Computed values

At the HSEsol level, a freestanding sheet of Pb4S3O shows a calculated band gap E_g of 1.5 eV.
In experiments on bulk Mg3P2 (Ia-3), the band gap is 1.6 eV (approximate value). According to PW91, a (111)-oriented surface of cubic magnesium phosphide in Pn-3m, no. 224 (film thickness 13.8 Å) has a calculated band gap E_g of 1.3 eV.
According to HSE06@PBE, the (010) surface of KLiAu2S2 in Amm2 (5.9 Å film) (remark: doubtful: the cells may differ in a second way, such as a distortion that only some of them made, so their differences needn't come from the stated change) has a calculated band gap E_g of 2.9 eV.
At the DFT-HSE06 level, a freestanding sheet of ordered SnPtSe2.5S1.5 shows a calculated band gap E_g of 1.6 eV.
At the DFT (LDA) level, a freestanding sheet of trigonal Pb3Si2C3 in P3m1, no. 156 (2L) shows a calculated band gap E_g of 0.0 eV.
According to DFT-PBEsol, a (10-10)-oriented surface of trigonal In2BiTe3 in P-3m1, no. 164 (film thickness 7.7 Å) has a calculated band gap E_g of 0.0 eV.
In experiments on CdTe (P63mc), the band gap is 1.47 eV (film, UV-Vis absorption). According to PBE0@PBE, wurtzite cadmium telluride in P63mc, no. 186 has a calculated band gap E_g of 2.2 eV.
According to rSCAN, a (001)-oriented surface of cubic LiZn in Fd-3m, no. 227 (film thickness 5.9 Å) has a calculated band gap E_g of 0.0 eV.
At the DFT-r2SCAN level, the (0001) surface of Ir3Pt in P63/mmc (6.7 Å film) shows a calculated band gap E_g of 0.0 eV.
According to DFT-PBE, tetragonal GaAlWO6 in P-421m, no. 113 has a calculated band gap E_g of 1.3 eV.
According to HSE06@PBE, tetragonal zinc sulfate in I-4, no. 82 has a calculated band gap E_g of 6.4 eV.
In the lab, bulk Bi2S3 (Pnma) shows a band gap of 1.3 eV (direct). According to HSE03, a freestanding sheet of rhombohedral bismuth sulfide in R-3m, no. 166 (1 monolayer) has a calculated band gap E_g of 1.6 eV.
Experiment gives PbSe0.5Te0.5 (alloy, Fm-3m) a band gap of 0.3 eV (300 K, optical gap). According to DFT-r2SCAN, Pb2TeSe in P4/mmm has a calculated band gap E_g of 0.5 eV.
At the HSE03 level, rhombohedral ZnCdHfSnO6 in R3, no. 146 shows a calculated band gap E_g of 3.7 eV.
According to DFT (LDA), triclinic ordered In0.6Al0.4As0.8Sb0.2 in P1, no. 1 has a calculated band gap E_g of 0.2 eV.
At the HSE06@PBE level, orthorhombic K4NaAgCl6 in Cmmm, no. 65 shows a calculated band gap E_g of 4.3 eV.